compound; space group; system; expt.; functional; remark; top zone-centre optical mode [1/cm]
TlAlSb2; P-4m2, No. 115; +1.5% shear strain between [100] and [001]; -; PBEsol; without LO-TO splitting; 290
rhombohedral Bi2Se3; R-3m; +0.8% biaxial strain in the (0001) plane; unstrained Bi2Se3 (rhombohedral alpha, R-3m): highest zone-centre phonon = 172 cm⁻¹ (single crystal, Raman spectroscopy); PBE+D3(BJ); without LO-TO splitting; 176
BiSbO4; Cmmm; -1.6% biaxial strain in the (001) plane; unstrained BiSbO4 (C2/c): highest zone-centre phonon = 783 cm⁻¹ (powder, Raman); PBEsol; without LO-TO splitting; 714
TiW; Cmmm, No. 65; +3.6% uniaxial strain along [001], other dimensions held; -; PBE; without LO-TO splitting; 209
CdMgSSe; Pmm2; -; -; PBEsol; without LO-TO splitting; 332
Li2O; Pn-3m, No. 224; -; Li2O (antifluorite, Fm-3m): highest zone-centre phonon = 520 cm⁻¹ (powder, Raman spectroscopy); PBEsol; without LO-TO splitting; 754
SrCd2Ag; P4/mmm, No. 123; on the lattice of SrIn2Ag; -; PBEsol; without LO-TO splitting; 110
CaMnBiBr; Pmm2; -; -; MACE-MPA-0 (machine-learned potential); "not the ground state; doubtful: it relaxed to a cell whose proportions differ from the given one's by over 8%; without LO-TO splitting"; 224
MoSe2; -; atomically thin sheet; -; rev-vdW-DF2; without LO-TO splitting; 344
half-Heusler TiPtGe; -; +2.4% uniaxial strain along [001], other dimensions held; -; PBEsol; without LO-TO splitting; 239
LaLi; Pm-3m, No. 221; -; -; PET-OMAD-S (machine-learned potential); without LO-TO splitting; 293
MgZnO2; R-3m, No. 166; -; -; LDA; without LO-TO splitting; 553
PdTe2; P-3m1, No. 164; -2% biaxial strain in the (0001) plane; -; PBE; without LO-TO splitting; 183
rock salt CrN; -; -; CrN (Fm-3m): highest zone-centre phonon = 403 cm⁻¹ (film, 300 K, far-infrared ellipsometry); SevenNet-0 (machine-learned potential); "not the ground state; without LO-TO splitting"; 244
Ru5Ni3Ag2; Cmmm; -; -; PET-OMat-S (machine-learned potential); without LO-TO splitting; 238
hcp Co; P63/mmc; +3.6% biaxial strain in the (0001) plane; -; SevenNet-0 (machine-learned potential); without LO-TO splitting; 277
half-Heusler YPtSb; -; -; -; r²SCAN; without LO-TO splitting; 184
GaAlCO; P3m1; -; -; revPBE; without LO-TO splitting; 655
FeBiCl; Pmn2_1, No. 31; -; -; SevenNet-l3i5 (machine-learned potential); without LO-TO splitting; 314
Hf3Ge2; P4/mbm, No. 127; -; -; PBE; without LO-TO splitting; 239
B2 LaZn; -; -1% biaxial strain in the (111) plane; -; PBE; without LO-TO splitting; 120
HfN; P6_3/mmc, No. 194; -; -; PET-MAD-S 1.6 (machine-learned potential); without LO-TO splitting; 631
wurtzite GaAs; P6_3mc, No. 186; -; GaAs (P63mc): highest zone-centre phonon = 267 cm⁻¹ (nanostructure, Raman scattering at room temperature); MS2; without LO-TO splitting; 274
Ta2NbC3; I4/mmm, No. 139; -; -; PBEsol; without LO-TO splitting; 630
ScCuSTe; Pmm2, No. 25; -2% uniaxial strain along [001]; -; PBEsol; without LO-TO splitting; 395
Cs2AuBiBr6; P4/mmm; -; -; WC; without LO-TO splitting; 163
Zn2BiBr; R-3m; -; -; PBE; without LO-TO splitting; 128
SrTiO3; P4mm, No. 99; -; SrTiO3 (cubic perovskite, Pm-3m): highest zone-centre phonon = 546 cm⁻¹ (earlier experimental reports); RPBE+U; without LO-TO splitting; 495
Sn3Si7; R3m, No. 160; -; -; PBEsol; without LO-TO splitting; 469
SiC; Pmma, No. 51; -; SiC (3-layer polytype, F-43m): highest zone-centre phonon = 795 cm⁻¹ (Raman); LDA; without LO-TO splitting; 1015
TiVC2; P4/mmm; -; -; PBE; without LO-TO splitting; 677
In2GaAlO6; P-6m2, No. 187; -; -; PBE; without LO-TO splitting; 701